Calculated properties

* orthorhombic WTiO5 (space group Pmn2_1, orthorhombic), +2.25% shear strain between [010] and [001]: DFT (PBE) calculated E_gap 1.0 eV
* tetragonal Sn2CS2 (space group I4/mmm, tetragonal): LDA (VWN) mean density of states in a window of roughly ±0.2 eV centred on EF 0.280 states/eV per atom
* trigonal GeSiCSn (space group P3m1, trigonal): BLYP+SOC (remark: doubtful: it includes the strain energy of another functional's geometry) formation energy 0.5 eV/atom
* trigonal ZnS (zinc(II) sulfide) (space group P3m1, trigonal): PBE+D3(BJ) cell volume per atom 26 Å³ per atom [experimental value: ZnS (8-layer polytype, P63mc): volume = 19.71 Å³/atom (diffraction)]
* orthorhombic Pb2Si2CGe3 (space group Cmm2, orthorhombic): PET-MAD-S 1.6 (machine-learned potential) cell volume per atom 23 Å³ per atom
* HfVSe4, sheet, +2% biaxial strain in its plane: DFT-LDA mean density of states in a window of roughly ±0.2 eV centred on EF 0.551 states/eV per atom, spin polarization near EF 77.61 %, largest local magnetic moment (spin contribution) 1.044 Bohr magnetons
* tetragonal In4BaGe3 (space group P4/mmm, tetragonal), on the lattice of BaIn4Si3: DFT (PBE) mean nearest-neighbour distance 2.909 Å, mean distance between the Ge site and its first-shell neighbors 2.843 Å
* Ga2TeSe (space group P63mc), +1.5% biaxial strain in the (0001) plane: PBE+D3(BJ) (remark: without LO-TO splitting) maximum zone-center phonon frequency (no LO-TO splitting) 282 cm^-1
* 4H-stannic selenide, -4.5% biaxial strain in the (0001) plane: PBE+D3(BJ) strain along the (0001) plane normal 3.826 %
* tetragonal CoFe2V (space group P4/mmm, tetragonal), +0.75% uniaxial strain along [100]: DFT (PBEsol) (remark: doubtful) mean density of states in a window of roughly ±0.2 eV centred on EF 1.013 states/eV per atom, avg. Fermi velocity vF 2.180 10⁵ m/s, spin polarization near EF -63.79 %, largest local magnetic moment (spin contribution) 1.800 Bohr magnetons, energy difference ΔE with respect to the unstrained lattice 0.390 meV per atom, tension-positive uniaxial stress 1.228 GPa
* hexagonal Ge3Hf3N8 (space group P-6, hexagonal): DFT (PBEsol) calculated direct band gap 1.449 eV
* orthorhombic HgCdS2 (space group Pmn2_1, orthorhombic): PBE0 calculated direct band gap 1.728 eV
* Ta3Nb3Ga2 (space group Pmm2), -3% uniaxial strain along [100]: DFT (PBEsol) length of lattice vector a 4.916 Å, b 5.221 Å, lattice parameter c 5.176 Å, D_calc 12.01 g/cm³, mean nearest-neighbour distance 2.579 Å, d_min(Nb–first shell) 2.440 Å
* rhombohedral ZnMg3O4 (space group R-3m, rhombohedral), at 6 GPa: DFT (PBE) calculated E_gap 3.6 eV
* orthorhombic Co11TiEu (space group Imm2, orthorhombic): PBE+U length of lattice vector a 4.690 Å, b 8.421 Å, lattice parameter c 8.365 Å
* Li2Zr2MnF14 (space group C2/m): PBE+U length of lattice vector a 8.765 Å, b 6.887 Å, lattice parameter c 8.707 Å, interaxial angle β in the conventional cell 91.60 degrees